In experiments on PbZrO3 (Pbam), the volume is 14.25 Å³/atom (300 K, diffraction). rhombohedral PbZrO3 in R3m was studied in DFT-PBEsol, where its V/N equals 14.5 Å^3/atom.

Experimentally, ZrSi (Cmcm) has a volume of 17.49 Å³/atom (diffraction). β-ZrSi in Cmcm was studied in BEEF-vdW, where its V/N equals 17.6 Å^3/atom.